[r²SCAN] Zn2Ni4La (I4/mmm): a-axis lattice constant = 6.253 Å, lattice parameter c = 5.065 Å, ρ = 8.460 g/cm³, average nearest-neighbor distance ⟨d_NN⟩ = 2.485 Å, minimum distance between any two atoms = 2.403 Å
[HSE] BaRhO6I (P312), (11-20) surface, 5.2 Å film: computed bandgap = 2.51 eV
[r²SCAN] RuBa3N3 (P63/m): V/N = 23.1 Å³/atom
[HSE] HPbOI (C2/m), neutral F at an interstitial site, calculated in a cell of 32 atoms: computed energy of the lowest unoccupied state relative to the highest occupied state = 0.000 eV
[GGA-PBEsol] Ga3Al4P7 (Imm2), Sn substituting for Al (site 1 of 2), 1 in 8: substitution energy E_sub = 1.95 eV
[HSE] Mg3N2 (R-3c), (11-20) facet, film 5.4 angstroms in thickness: computed smallest direct gap = 1.017 eV [lab value: bulk Mg3N2 (Ia-3): band gap = 2.8 eV]
[DFT-LDA] Pt5Mn (Cmmm): net magnetization = 0.72 Bohr magnetons per atom
[PET-OMat-S (machine-learned potential)] AgRbF2 (R-3m): V/N = 26.6 Å³/atom
[r²SCAN] K2Sb2SeTe3 (P1), neutral Sb vacancy (site 1 of 2), 32-atom cell, from the pure elements (remark: doubtful: it includes the strain energy of another functional's geometry): ΔE_f = 1.88 eV
[r²SCAN] Cu3Zr (P63/mmc), (10-10) facet, film 9.7 angstroms in thickness: average nearest-neighbor distance ⟨d_NN⟩ = 2.512 Å, slab thickness d between the centres of the outermost atoms = 7.540 Å, minimum distance between any two atoms = 2.377 Å
[BEEF-vdW] Ga6P2AsSb3 (P3m1), Ge substituting for Sb (site 2 of 3), 1 in 9 (remark: doubtful): substitution energy E_sub = 0.23 eV
[GGA-PBEsol] Zr4C3O (Cmmm): bulk elastic modulus = 233 GPa
[r²SCAN+rVV10] SrCaMnO4 (I4mm), neutral Mn-on-Sr antisite, 28-atom cell: net spin magnetisation per cell = 5 Bohr magnetons, max. atomic spin moment m_s = 4.238 Bohr magnetons
[HSE] Ag2K2GeS4 (Fddd), (001) facet, film 20.7 angstroms in thickness: computed bandgap = 3.01 eV
[HSE] CuRhZrSi2 (I-4m2): DOS within ~0.4 eV of E_F = 0.356 states/eV per atom
[MACE-MPA-0 (machine-learned potential)] Al3MnY3SiGe (P-6): V/N = 19.6 Å³/atom